Calculated properties

1. CaIr2Al7 in #139: rev-vdW-DF2 density of states within about 0.2 eV of the Fermi energy 0.496 states/eV per atom
2. MnTiCu in P4/nmm: PET-OMat-S (machine-learned potential) incompressibility 109 GPa
3. CaWF6 in #225: PBEsol density of states within about 0.2 eV of the Fermi energy 1.820 states/eV per atom
4. ordered Al0.5Ga0.5N in #156: PBEsol wavenumber of the lowest-lying optical phonon at the Brillouin zone centre (negative if imaginary) 181.3 cm⁻¹, average high-frequency dielectric constant 5.127, direction-averaged n(0) 2.264, birefringence Δn (n_e − n_o) 0.038 [experiment: Al0.5Ga0.5N (alloy, P63mc): electronic permittivity = 4.4 (film, in the basal plane, infrared ellipsometry)]
5. V8CrMo in #12: PBEsol atomic volume 13.0 Å3/atom
6. ordered RuAs1.5P0.5 in #6: r2SCAN atomic volume 16.3 Å3/atom
7. AsAlNSb in P3m1, on the lattice of InAlNSb: r2SCAN+D3(BJ) density of states within about 0.2 eV of the Fermi energy 0.307 states/eV per atom
8. Sc4CPb2 in #139: LDA E_f -0.72 eV atom⁻¹
9. CsNaBr2 in P4/nmm: PBEsol electron effective mass 0.35 mₑ
10. Mo3WSe8 in Cm: HSE06+D3 atomic volume 20.2 Å3/atom
11. MoSi2-type Cr2Al, +1% strain applied along the [001] axis: TM density of states within about 0.2 eV of the Fermi energy 0.829 states/eV per atom, ⟨v_F⟩ 2.844 10⁵ m/s, elastic strain energy 0.884 meV atom⁻¹, uniaxial stress (+ tensile, − compressive) 2.380 GPa
12. Pt4Cu3Sn in #139: MACE-MPA-0 (machine-learned potential) wavenumber of the lowest-lying optical phonon at the Brillouin zone centre (negative if imaginary) 68.89 cm⁻¹